MEAM (force field) gives MnCo2Fe3 (P-3m1) (+0.5% equibiaxial strain in (0001)) a V/N of 11.8 A^3/atom.

PBEsol gives AgCuSn8 (C222) a formation enthalpy of -0.02 eV/atom.

HSE06+D3(BJ) gives rhombohedral AlLaO3 (+3% [0001] uniaxial strain) a calculated band gap of 5.41 eV. As measured, unstrained AlLaO3 (R-3c) has a band gap of 5.6 eV (single crystal, optical measurement).

rSCAN predicts that ScTa (P-3m1) (on the lattice of TiTa) has a DOS near E_F (about ±0.2 eV) of 0.977 states/eV per atom and a mean Fermi speed of 2.575 10⁵ m/s.